formula	space group	system	theory	remark	result	measured
ErNbN2	P63/mmc	-	DFT-HSE06	4f levels left out	calculated bandgap energy 0.5 eV	-
AgLa₂N	Cmcm	(041) facet	DFT-r2SCAN	-	work function φ 2.9 eV	-
Ir₆Sc₂B	Fm-3m	-	DFT-r2SCAN	-	formation energy -0.8 eV atom⁻¹	-
CoSc₃C₄	Immm	(100) facet	r2SCAN+rVV10	-	E_surf 2.5 J m-2	-
Ga₄Ni₁₂Gd₆H	Im-3m	-	DFT-r2SCAN	-	formation energy -0.5 eV atom⁻¹	-
ScZr4N5	I4/m	-	DFT-r2SCAN	-	bulk modulus 255 GPa	-
kusachiite (copper bismuth oxide)	-	double counting: following, kelvin: 600	r2SCAN+DMFT at 600 K	-	DMFT magnetic-ion character of the band-edge states (lesser of the two edge values, 0 if there is no gap or a broad band defines it) 35 %	-
forsterite (magnesium orthosilicate)	Pnma	-	HSEsol	-	net magnetization 0.0 μB per atom	-
MgBeTe2	I-42d	-	DFT-r2SCAN	-	formation energy -0.7 eV atom⁻¹	-
tetragonal SrHfO3	I4/mcm	-	r2SCAN (on a learned potential's structures, which DFT didn't relax again where its forces were small, with any size correction from that potential's own relaxations)	-	migration barrier Em for 3D O diffusion by the vacancy mechanism 0.70 eV	-
millerite (nickel(II) sulfide)	-	-	DFT-r2SCAN	-	average volume per atom 14 Å³/atom	volume 13.96 Å³/atom (diffraction)
rucklidgeite (Bi₂PbTe₄)	-	-	r2SCAN+rVV10	-	calculated density 7.78 g/cm³; ΔE vs. competing phases -2 meV/atom; crystal binding energy relative to isolated atoms 2.94 eV atom⁻¹	density 7.92 g/cm³ (trigonal)